DFT (r2SCAN) run on Cd2Zn4STe2Se3 [Cm], -2% equibiaxial strain in (001) finished: energy relative to the unstrained cell = 7.616 meV/atom, mean in-plane stress, positive in tension = -2.251 GPa
optB88-vdW run on Sn2Re2S3Te5 [P3m1] (remark: doubtful: it includes the strain energy of another functional's geometry) finished: formation energy = -0.01 eV per atom
DFT (PBEsol) run on CoPt7 [I4/mmm], -0.8% equibiaxial strain in (001) finished: density of states within about 0.2 eV of the Fermi level = 1.377 states/eV per atom, spin polarisation near the Fermi level = -21.38 %, largest spin moment on one atom = 2.012 μB, energy relative to the unstrained cell = 2.167 meV/atom, mean in-plane stress, positive in tension = -2.826 GPa
hybrid DFT (HSE06) run on NaBaCoH6 [F-43m], +2.25% [110]/[001] shear strain finished: calculated band gap = 4.41 eV
hybrid DFT (HSE06) run on Zr2NbRh2 [Immm] finished: formation energy = -0.62 eV per atom
HSE06+D3(BJ) run on Ti2SnPtS8 [P2/m] finished: calculated band gap = 0.55 eV
DFT-LDA run on NbS2 [P-6m2], P = 1 GPa finished: calculated band gap = 0.00 eV [experiment: NbS2 (P63/mmc) at ambient pressure: band gap = 0 eV (a metal, no gap)]
DFT (PBEsol) run on Hf4ZrTi3O4 [Cm] finished: calculated band gap = 0.00 eV
hybrid DFT (HSE06) run on Lu3AlO6 [Cmc21], +3.6% equibiaxial strain in (100) finished: calculated band gap = 5.62 eV
DFT (PBEsol) run on AgInSn [C2/m], -1% uniaxial strain along [001] finished: volume = 24.0 Å³ per atom
PET-OMat-S (machine-learned potential) run on TiWAl10 [P312] finished: volume = 15.8 Å³ per atom
r2SCAN+SOC run on ZrHf4Co [P4/mmm], +1.2% [001] uniaxial strain finished: density of states within about 0.2 eV of the Fermi level = 1.055 states/eV per atom
PET-OMat-S (machine-learned potential) run on TaAl2 [Fddd] finished: energy relative to the P6422 structure = -34.43 meV/atom
hybrid DFT (HSE06) run on Li3Bi [P63/mmc] finished: calculated band gap = 0.83 eV [experiment: Li3Bi (Fm-3m): band gap = 0.7 eV (thermal gap)]
DFT (PBEsol) run on Ga2AlBP3Sb [P3m1], +1.5% equibiaxial strain in (0001) finished: density of states within about 0.2 eV of the Fermi level = 0.131 states/eV per atom, energy relative to the unstrained cell = 3.968 meV/atom, mean in-plane stress, positive in tension = 2.189 GPa
rVV10 run on Sn2Te3 [R-3m], -1.5% equibiaxial strain in (0001) finished: lattice constant a = 4.289 Å, lattice constant c = 62.91 Å, density = 6.166 g/cm³, mean distance to the nearest neighbour = 3.027 Å, shortest distance from Sn to its first shell of neighbours = 2.978 Å, longest distance from Sn to its first shell of neighbours = 3.431 Å
SevenNet-l3i5 (machine-learned potential) run on Ba8Cd3Cu3Zn2 [P1] (remark: doubtful: it relaxed to a cell whose proportions differ from the given one's by over 8%) finished: volume = 36.8 Å³ per atom
DFT (PBEsol) run on chalcopyrite CuAlTe2, -1.5% [001] uniaxial strain finished: volume = 26.8 Å³ per atom
G0W0+BSE run on Rb3AlF6 [I4/m] finished: binding energy of the lowest direct exciton = 1.539 eV, refractive index at 589 nm with excitons = 1.410
HLE17 run on Ca4PbBi2O2 [Pmm2] finished: mean electron effective mass = 0.29 electron masses
GAM run on PbSn4Te5 [C2/m] (remark: doubtful: the gap is so narrow that the bands may be inverted) finished: mean electron effective mass = 0.12 electron masses
rev-vdW-DF2 run on β-PbO finished: mean electron effective mass = 0.33 electron masses
HISS run on CdI2-type NiO2 finished: calculated smallest direct gap = 3.271 eV
rSCAN run on Zr2MoC2 [P-6m2] finished: density of states within about 0.2 eV of the Fermi level = 0.361 states/eV per atom